B33 ZrNi in Cmcm
functional: optB86b-vdW
formation energy: -0.49 eV per atom
measured: formation enthalpy -97.1 kJ/mol (powder, calorimetry)

niningerite (magnesium sulfide)
functional: SCAN
isotropic shear modulus: 58.2 GPa
isotropic Young's modulus: 141 GPa
isotropic Poisson's ratio: 0.210
elastic constant C11: 154 GPa
elastic constant C12: 44.7 GPa
elastic constant C13: 44.7 GPa